First-principles data

DFT-r2SCAN gives Sr2GaIrO6 [C2/m] (remark: the magnetic order is undecided) a magnetization M of 0.20 μB per atom.
AMSET without the carriers' screening of phonons (r2SCAN's bands fitted to HSE06's, with spin-orbit coupling) predicts that scheelite CaO₄W has a POP share of the total electron scattering rate at 900 K (pure crystal) of 99 %, an AMSET n-type PF_best/PF_worst at 900 K and the optimal doping for the best axis of 1.7, an AMSET power factor at 900 K and optimal electron doping along the most favourable axis of 1.4 μW/(cm K²), an AMSET n-type conductivity at 900 K for n = 10¹⁹ cm⁻³ of 0.00 S/cm and an electron drift mobility μ computed using AMSET at a carrier density of 10¹⁹ cm⁻³ and 900 K of 0.0 cm2/V·s.
DFT-r2SCAN gives Sc4O4SeS2 [Pc] a crystallographic density D_x of 4.00 g cm⁻³, an energy relative to the most stable decomposition products of 81 meV per atom and a cohesive energy E_c of 6.22 eV atom⁻¹.
DFT-r2SCAN predicts that ordered Sn₀.₇₅Si₀.₂₅O₂(101̄1) surface [P3₂21] has an IP of 7.49 eV.
DFT-r2SCAN gives Mg₃MoO₆ [R3̄] a crystallographic density D_x of 4.07 g cm⁻³, an energy relative to the most stable decomposition products of 61 meV per atom and a cohesive energy E_c of 5.40 eV atom⁻¹.
DFT-r2SCAN predicts that Fe₄MnTi [P3m1] has a crystallographic density D_x of 7.10 g cm⁻³, an energy relative to the most stable decomposition products of 105 meV per atom, a cohesive energy E_c of 4.44 eV atom⁻¹ and an electronic density of states at the Fermi level N(E_F) of 0.85 per eV per atom.
vdW-DF-cx gives GeSbTe₃ [R3m] a magnetization M of 0.00 μB per atom.
DFT-r2SCAN gives hcp Hf(202̄3) surface [P6₃/mmc] a surface energy per unit area of 2.06 J m-2.
a model fitted to full electron-phonon transport (PBEsol, on bands fitted to HSE06's, with spin-orbit coupling) gives Li₂S₄W [P4̄2m] a peak directionally averaged thermoelectric power factor for electrons, predicted by a model fit to full matrix elements of 5.3 μW/(cm K²).
perturbation theory (r2SCAN) predicts that GeNa₂O₃ [Cmc2₁] has an ε_∞ (AMSET input) of 2.6.
MPB, on r2SCAN with the gap of HSE06 predicts that GaO₃Sc [C2/m] has a smallest distance between the centers of two waveguides for 450 nm light of 895 nm.
G0W0@r2SCAN, with spin-orbit coupling where it matters, at 300 K gives Ca2Ti3O8 [C2/m] a m*_DOS (electrons, G0W0) of 2.79 mₑ.
the bands' velocities (r2SCAN, with PBEsol's spin-orbit correction) predicts that PPoY₂ [R3̄m] has a plasma energy ħω_p calculated with r2SCAN, including any SOC shift of 3.56 eV.
DFT-r2SCAN gives InPrPt(202̄1) surface [P6̄2m] a surface energy per unit area of 1.11 J m-2.
DFT-r2SCAN gives GeMgYb(013) surface [Pnma] a work function of 3.41 eV.
r2SCAN+rVV10 predicts that HfMoNb₂ [Immm] has a hyperbolic window width ΔE of 0.00 eV, a CIELAB chroma C*_ab of 3, a L* colour parameter of 79, an a* value of 2, a b* color value (+ yellow, − blue) of 3 and a smallest eigenvalue of the plasma frequency tensor of 5.38 eV.
DFT-r2SCAN gives G-phase Mn₆Ni₁₆Si₇ a volume per atom of 11.6 Å³ per atom. As measured, it has a volume of 11.96 Å³/atom (diffraction).
DFT-HSE06 predicts that chalcopyrite AlLiTe₂ has a calculated E_gap of 3.13 eV.
Boltzmann equation in r2SCAN predicts that ZrCuSiAs-type LaZnAsO [P4/nmm] has a r2SCAN BTE coherent share of κ_lat at 300 K of 3.00 %, a κ_ph anisotropy ratio (max/min, 300 K, r2SCAN-BTE) of 2.45, a minimum over directions of the lattice thermal conductivity κ_l at 300 K from r2SCAN Boltzmann transport of 3.12 W/(m K), an average phonon broadening relative to mode frequency at 300 K from the BTE with the r2SCAN functional of 2.00 % and a directionally averaged lattice contribution to the thermal conductivity at 300 K (DFT, r2SCAN) of 6.12 W/(m K).
an optimally tuned hybrid (PBE-based) predicts that CdIn2S4 [Fd-3m] has a tuned short-range exact-exchange admixture of 24.3 % and a mean-square spread of the Wannier orbital chosen for optimal tuning of 2.65 Å².
DFT-r2SCAN gives the (103) surface of MgBeSe2 [I-42d] a surface energy per unit area of 0.66 J m-2.
Meep, on r2SCAN predicts that Bi₁₂O₂₀Zn [I23] has a wire-grid polarizer extinction ratio at 365 nm of 5.2 dB and a wire-grid polarizer transmittance at 365 nm of 88 %.
r2SCAN+rVV10 gives HgLa₃O [Imma] a volume per atom of 25.4 Å³ per atom.
DFT-r2SCAN predicts that Cu₃Si₂Sr(001) surface [C2/m] has a work function of 1.99 eV.
Boltzmann equation in r2SCAN predicts that As₄CdGa₄Se [R3m] has a r2SCAN BTE coherent share of κ_lat at 300 K of 1.09 %, a κ_ph anisotropy ratio (max/min, 300 K, r2SCAN-BTE) of 2.46, a minimum over directions of the lattice thermal conductivity κ_l at 300 K from r2SCAN Boltzmann transport of 5.89 W/(m K), an average phonon broadening relative to mode frequency at 300 K from the BTE with the r2SCAN functional of 0.83 % and an average lattice thermal conductivity at 300 K from the Boltzmann transport equation with r2SCAN of 11.64 W/(m K).
AMSET without the carriers' screening of phonons (r2SCAN's bands fitted to HSE06's, with spin-orbit coupling) predicts that Ge2SeS2 [Cc] has a relative contribution of polar optical phonons to hole scattering in the pure crystal at 600 K of 82 %, an AMSET peak σS² along the most favorable axis divided by σS² along the least favorable axis at equal p-type doping and 600 K of 5.7, a (S²σ)_max for hole doping along the highest-PF axis (AMSET, T = 600 K) of 14.1 μW/(cm K²), a σ (p = 10¹⁹ cm⁻³, 600 K, AMSET) of 6 S/cm and a μ_h (p = 10¹⁹ cm⁻³, 600 K, AMSET) of 4 cm2/V·s.
G0W0@r2SCAN (with r2SCAN's spin-orbit coupling added) gives InScTe₃ [Cmc2₁] a calculated offset of the smallest direct gap above the band gap in G0W0 with SOC of 0.10 eV.
r2SCAN+rVV10 gives ClHg₂P₃ [C2/c] a magnetization M of 0.00 μB per atom.
DFT-r2SCAN predicts that C₂WY(101) surface [Pnma] has a surface energy per unit area of 1.90 J m-2.
DFT-r2SCAN predicts that C₄Nb₃Sc [C2/m] has a magnetization M of 0.00 μB per atom.
DFT-r2SCAN predicts that As₇Cu₉Mn₃Nd₂ [P6̄] has a G of 45 GPa and a modulus of elasticity in tension of 117 GPa.
Boltzmann equation in r2SCAN+rVV10, with Se's mass set to 127.6 predicts that BiGa₂Se₄ [P4/nnc] (temperature: 300, grain: 20, mass of: Se, mass: 127.6) has a mean LTC at 300 K and 20 nm grain size from BTE calculations with the r2SCAN meta-GGA after changing one element's atomic mass of 0.98 W/(m K).